Calculated properties

Compound & Symmetry & System & measured & Method & Result \\
\hline
CeReSi & P4/nmm & - & - & PBE & calculated band gap 0.0 eV \\
monoclinic RbInCrF$_{4}$ & Cm & - & - & r²SCANh & net moment 0.0 μB/atom \\
α-rhodium(III) oxide & - & spin-restricted & Rh2O3 (phase not stated): formation enthalpy = -91.5 kcal/mol, or -0.794 eV/atom (298 K) & PBE & energy of formation -0.7 eV/atom \\
cubic potassium hexafluorotantalate & Fm-3m & - & - & r2SCAN & volume 24 Å³/atom \\
Mn4Fe7Ge4 & P-43m & - & - & PBE & largest atomic moment 2.70 μB; magnetisation 0.00 T; size of the spin polarisation at Fermi level 0.0 % \\
tetragonal Li$_{3}$Mn$_{2}$GeP & P4mm & - & - & r2SCAN & energy of formation -0.5 eV/atom \\
orthorhombic mercuric bromide & Pnma & - & HgBr2 (Cmc21): volume = 32.73 Å³/atom (diffraction) & r²SCAN+rVV10 & volume 31 Å³/atom \\
full-Heusler Ru$_{2}$MnSb & - & - & ordered moment = 4.4 μB (for Mn, neutron diffraction) & r²SCAN+rVV10 & largest atomic moment 3.83 μB; magnetisation 0.00 T; size of the spin polarisation at Fermi level 0.0 %; lead of parallel spins over the best other order -10 meV per magnetic atom \\
trigonal Bi$_{2}$Mn$_{2}$Se$_{5}$ & P-3m1 & - & - & r2SCAN & net moment 0.0 μB/atom \\
orthorhombic Re$_{2}$NiRu & Cmcm & - & - & r2SCAN & bulk modulus 349 GPa \\
orthorhombic IrO$_{2}$H & Pnnm & - & - & optB86b-vdW & net moment 0.0 μB/atom \\
rhombohedral K$_{3}$Sr$_{2}$Bi$_{3}$Se$_{8}$ & R-3m & - & - & r²SCAN+rVV10 & density 5.37 g/cm³; energy above competing phases 6 meV/atom; cohesive energy 3.53 eV/atom \\
hexagonal GaBS$_{3}$ & P6$_{1}$ & - & - & HSEsol & energy of formation -0.6 eV/atom \\
cubic Ca$_{2}$AuAs & Fm-3m & - & - & PBE & net moment 0.0 μB/atom \\
cubic perovskite potassium bismuthate & - & - & - & r2SCAN & density 6.66 g/cm³; energy above competing phases 74 meV/atom; cohesive energy 3.55 eV/atom; states at Fermi level 0.40 per eV per atom \\
tetragonal Ta$_{5}$Pt$_{2}$Ge & I4/mcm & - & - & r2SCAN & bulk modulus 235 GPa \\
monoclinic PbB$_{6}$O$_{4}$N$_{4}$ & C2 & - & - & r2SCAN & volume 11 Å³/atom \\
Cs2Au2BeAs2 & C2/m & - & - & r2SCAN & net moment 0.0 μB/atom \\
Li7NS2 & P-3m1 & - & - & PBE & shear modulus 22 GPa; Young's modulus 56 GPa \\
rhombohedral BiRhCl$_{6}$ & R-3 & - & - & r²SCAN+rVV10 & net moment 0.0 μB/atom \\
rhombohedral EuGeF$_{6}$ & R-3m & - & - & r²SCAN+U, with Eu²⁺ and U = 5 eV & band gap with the 4f electrons by r2SCAN+U 2.91 eV \\
triclinic Mn$_{2}$WMoO$_{6}$ & P1 & - & - & r²SCAN+U & calculated least direct gap 1.63 eV \\
monoclinic NiVF$_{8}$ & Pc & - & - & r²SCAN+U & energy of formation -2.4 eV/atom \\
Mg(SO3F)2·2H2O & P21/c & - & - & evGW0 & calculated band gap 10.8 eV \\